DFT results

When N-phase sodium niobium oxide(11-20) surface (11.0 Å thick film) is calculated with DFT-PBEsol, the E_vac − E_VBM is 6.53 eV.
We ran DFT (r2SCAN) on P substituting for C (site 2 of 5) in SiC in P3m1 (1 in 20) and found that its computed largest energy gap near the Fermi level is 1.035 eV and its computed energy of the lowest unoccupied state relative to the highest occupied state is 0.000 eV. In experiments on undoped SiC (6H, P63mc), the band gap is 3.0 eV (indirect).
When a sheet of graphite (C) in P63/mmc (1 layer) is calculated with DFT (LDA) (remark: doubtful), the work function φ is 4.49 eV. When C (single-layer graphene, P63/mmc) is measured, the work function is 4.57 eV (monolayer).
We ran rev-vdW-DF2 on an atomically thin sheet of orthorhombic ordered Sn0.5Ge0.5Se in Pmc21 (3-layer) and found that its computed minimum direct band gap is 0.648 eV.
When a substitutional Cr impurity at the Ir site (Cr_Ir) in cubic IrO2 (iridium dioxide) in Pa-3 (site fraction 1/8) is calculated with DFT (r2SCAN), the degree of spin polarisation around E_F is 1.36 %.
When a neutral Al vacancy (V_Al) in rhombohedral ordered Sc0.6Al0.4N in R-3m (simulation box of 40 atoms) is calculated with DFT-PBE (remark: doubtful: the moment doesn't fit the electron count, so bands are partly filled on this k-mesh), the cell spin magnetic moment is 1.774 Bohr magnetons and the largest on-site spin moment is 0.223 Bohr magnetons.
We ran hybrid DFT (HSE06) on an atomically thin sheet of monoclinic CdMnCl4 in C2/m (2-layer) and found that its net spin moment is 0.83 μB per atom.
We ran DFT-PBEsol on rutile vanadium(IV) oxide(100) surface in P42/mnm (4.5 Å thick film) and found that its average nearest-neighbor distance ⟨d_NN⟩ is 1.788 Å, its slab thickness between the outermost nuclei is 4.139 Å and its smallest interatomic separation is 1.785 Å.